Calculated properties

r2SCAN run on MnFe2N in C222_1 finished: largest site-resolved magnetic moment = 2.99 μ_B, magnetic polarization J = 0.00 T, abs((N_↑ − N_↓)/(N_↑ + N_↓)) at EF = 0.0 %, FM stabilisation energy against the most favourable competing order = -8 meV per magnetic atom
PBE run on AgBa2IO6 in Fm-3m finished: heat of formation = -1.44 eV/atom
PBE run on Y3GaI3 in P-31m finished: magnetization M = 0.00 μB/atom
r2SCAN+U fit to orders, Monte Carlo run on orthorhombic LaFeO3, transition: Néel finished: antiferromagnetic ordering temperature T_N by total-energy mapping = 613 K [experimental value: Néel temperature 740 K (bulk)]
r2SCAN+rVV10 run on Rb2HfO3 in Cmcm finished: calculated band gap Eg = 4.24 eV
HSE06 run on Zr5AgSb3 in P6_3/mcm finished: calculated band gap Eg = 0.00 eV
r2SCAN+rVV10 run on SrPbO2 in Cc finished: calculated band gap Eg = 1.94 eV
r2SCAN+U run on Na3Ni4O8 in P2/m finished: volume per atom = 10.2 Å3/atom
r2SCAN+U+rVV10 run on CsY5CoI8 in P4/m finished: magnetization M = 0.00 μB/atom
r2SCAN run on PdAs2O6 in P-31m finished: magnetization M = 0.00 μB/atom
r2SCAN run on SrGa4 in I4/mmm finished: K0 = 58 GPa
r2SCAN run on BaPaNbO6 in P6322 finished: heat of formation = -3.42 eV/atom
r2SCAN+rVV10 run on Cs2Pd in P63/mmc finished: calculated smallest direct band-gap energy Eg,dir = 1.47 eV
r2SCAN run on Nb3Fe3Be2B in P-62m finished: heat of formation = -0.24 eV/atom
r2SCAN+U run on NaMo2O4 in P-1 finished: magnetization M = 0.14 μB/atom
PBE run on MnGa4 in Im-3m finished: heat of formation = -0.17 eV/atom
HSE06+D3 run on Ga4SiAs2S in I-42m finished: volume per atom = 21.5 Å3/atom
r2SCANh run on Na2LiScO2(N3)2 in Cm finished: magnetization M = 0.00 μB/atom
PBE run on NaCrS2 in Fd-3m finished: heat of formation = -0.93 eV/atom
r2SCAN+rVV10 run on CuAlTe2 in P-4m2 finished: magnetization M = 0.00 μB/atom
PBE run on Lu2NiSn6 in Cmmm finished: crystal density = 8.65 g/cm3, E_hull (compound itself excluded from the hull) = -9 meV/atom, atomization energy per atom = 3.95 eV/atom, total density of states (TDOS) at EF = 0.38 per eV per atom
r2SCAN+rVV10 run on C7H2NBr3 in P2_1/m finished: magnetization M = 0.00 μB/atom
r2SCAN+rVV10 run on Ba2Mn3P2O2 in I4/mmm finished: heat of formation = -1.70 eV/atom
r2SCAN run on AgTaO3 in Pnma finished: magnetization M = 0.00 μB/atom
r2SCAN run on MgRuGe in P4/nmm finished: heat of formation = -0.37 eV/atom
PBE run on orthorhombic YTiO3 finished: K0 = 183 GPa [experimental value: bulk modulus 163 GPa (GdFeO3-type perovskite, isothermal, from high-pressure compression)]
HSE06 run on rock-salt CsI finished: volume per atom = 59.7 Å3/atom [experimental value: CsI (Pm-3m): volume 47.62 Å³/atom (diffraction)]
r2SCAN run on Ca2Mn3Sb2O12 in R3 (remark: the magnetic order is undecided) finished: magnetic polarization J = 0.00 T, FM stabilisation energy against the most favourable competing order = -15.5 meV per magnetic atom
r2SCAN linear response, Monte Carlo run on VNiSb in F-43m, transition: Curie finished: Curie temperature from linear response = 708 K
r2SCAN run on CoMnSi2N4 in P222_1 finished: E_hull (compound itself excluded from the hull) = 19 meV/atom
r2SCAN+rVV10 run on FeCH3PO3·H2O in Pc finished: largest site-resolved magnetic moment = 3.38 μ_B, magnetic polarization J = 0.00 T, FM stabilisation energy against the most favourable competing order = -15 meV per magnetic atom
r2SCAN+U run on BaCoGe2O6 in I4/m finished: heat of formation = -2.06 eV/atom